Simulation summary

r2SCAN run on SrAl2O4 (C2) finished: total magnetic moment per atom = 0.0 Bohr magnetons per atom
r2SCAN run on monoclinic Pt2 Sb2 Sn1 Te1 (Pm), no spin finished: crystal density = 10.13 g cm⁻³, crystal binding energy relative to isolated atoms = 4.20 eV/atom, Fermi-level density of states = 0.154 per eV per atom
PBEsol+DMFT at 600 K with a fixed double counting run on tetragonal Be4 Pt5 Ti1 (P4/mmm) finished: magnetic-ion PDOS normalized to the total DOS at the poorer DMFT gap edge (0 when the gap is absent or determined by a wide band) = 0.00 %
r2SCAN run on orthorhombic Ca7 Ge3 N2 (Cmmm), (1 1 0) face finished: surface energy σ = 0.7 J m-2
r2SCAN+U run on monoclinic Ni7 O24 P6 Tl4 (Cm) finished: largest local moment = 1.73 μB, magnetization = 0.00 T, energy gain of the FM state over the most stable alternative spin configuration = -3 meV per magnetic atom
a learned potential (on structures that it relaxed and DFT didn't) run on rhombohedral O6 Sc1 Y3 (R3̄), ion: O, by: vacancy, directions: 1 finished: ML-potential V_O hopping barrier E_mig for the easiest percolating pathway = 0.92 eV
r2SCAN run on CaCu4In (F-43m) finished: total magnetic moment per atom = 0.0 Bohr magnetons per atom
r2SCAN run on tetragonal Al2 Mn1 Ni1 (P4/mmm) finished: total magnetic moment per atom = 0.7 Bohr magnetons per atom; vs lab value: Ni0.5Mn0.5Al (alloy, Pm-3m): saturation moment per atom 0.385 μB (4 K, vibrating sample magnetometry)
r2SCAN run on monoclinic Cu2 Hg1 S2 Se2 Si1 (C2) finished: total magnetic moment per atom = 0.0 Bohr magnetons per atom
r2SCAN run on hexagonal Cu6 Si1 Zn1 (P6̄m2) finished: bulk elastic modulus = 159 GPa
r2SCAN+rVV10 run on monoclinic Ba1 Na1 P1 S4 (P2₁/m) finished: cell volume per atom = 26 Å³ per atom
r2SCAN+rVV10 run on orthorhombic Au2 S4 Sn1 Sr1 (I222) finished: crystal density = 6.07 g cm⁻³, E_hull (compound itself excluded from the hull) = 57 meV/atom, crystal binding energy relative to isolated atoms = 3.97 eV/atom
r2SCAN run on tetragonal As2 In1 O8 Y1 (I4̄m2) finished: G = 60 GPa, elastic modulus (E) = 157 GPa
r2SCAN run on monoclinic Ca1 Co1 Si2 (P2₁/m) finished: cell volume per atom = 16 Å³ per atom
r2SCAN run on Ti3VGa2N2 (P3m1), (10-12) surface finished: surface energy σ = 2.0 J m-2
r2SCAN run on monoclinic As4 Ca3 Pd7 (C2/m), (1 0 0) face finished: surface energy σ = 1.0 J m-2
r2SCAN run on orthorhombic As3 K1 Si3 (Pbam) finished: enthalpy of formation = -0.3 eV/atom
r2SCAN run on Sc5SbS4 (Immm) finished: bulk elastic modulus = 95 GPa
r2SCAN run on orthorhombic La4 Ni3 Zn1 (Pmm2) finished: cell volume per atom = 24 Å³ per atom
r2SCAN run on Hf3InC (Pm-3m) finished: enthalpy of formation = -0.5 eV/atom
r2SCAN+rVV10 run on stibnite Sb2S3 (Pnma) finished: cell volume per atom = 25 Å³ per atom; vs lab value: volume 24.36 Å³/atom (diffraction)
the RPA on formation and cohesion (on r2SCAN's orbitals) run on orthorhombic Al2 Ca1 Zn10 (Fmmm) finished: RPA cohesive energy = 1.57 eV/atom, RPA-calculated E_form = -0.10 eV/atom
r2SCAN run on cubic Li8 N1 Na1 Se3 (Pm3̄m) finished: cell volume per atom = 15 Å³ per atom
r2SCAN run on monoclinic Nd1 O6 Ru1 Sr2 (Pc), (1 1 1) face finished: surface energy σ = 1.1 J m-2